| Crystal | Space group | Case | expt. | Functional | Result |
|---|---|---|---|---|---|
| Sc3P2S | Immm | - | - | r²SCAN | electrical resistivity of a square nanowire 8 nm wide at room temperature (r2SCAN) 26.2 uOhm cm |
| Ag₂CuO₄ | #2 | - | - | r²SCAN+U | V/N 13.2 Å3/atom |
| (001) LaLu₃Te₆ surface | #12 | - | - | r²SCAN | E_surf 0.49 J/m^2 |
| SnSiAs₂ | #10 | - | - | r²SCAN | high-frequency relative permittivity 6.90; frequency of the lowest Γ-point optical mode 35 cm-1; highest phonon frequency at Γ with the non-analytical term correction 426 cm-1; maximum principal static relative permittivity 9.0 |
| (010) Rb₂TlP₇ surface | #1 | - | - | r²SCAN+rVV10 | E_surf 0.20 J/m^2 |
| TiPdPb | #216 | temperature: 600, bands: hse06, carriers: electrons, doping: 19 | - | derived from AMSET without the carriers' screening of phonons (r²SCAN's bands fitted to HSE06's, with spin-orbit coupling), and from the phonons' Boltzmann equation (r²SCAN) | maximum n-type thermoelectric figure of merit at 600 K (κL scaled from 300 K) 0.7 |
| tungsten dioxide | #225 | temperature: 300 | - | HSE06 | four-phonon scattering fraction for heat-carrying phonons at room temperature (BTE, HSE06) 1.6 %; Λ50 at room temperature (phonon BTE, HSE06) 68.2 nm |
| ilmenite-type magnesium metagermanate | #148 | - | volume 9.67 Å³/atom (diffraction) | r²SCAN | V/N 9.7 Å3/atom |
| TeSe₂ | #164 | - | - | r²SCAN+rVV10 | V/N 27.4 Å3/atom |
| ScTi(BO₃)₂ | #14 | - | - | HSE06 | V/N 9.7 Å3/atom |
| TlCa₂I₅ | #63 | - | - | HSE06 | V/N 42.5 Å3/atom |
| stibnite antimony sulfide | #62 | - | - | r²SCAN's bands fitted to HSE06's (with spin-orbit coupling) | HSE06+SOC band gap of the bands used 1.76 eV |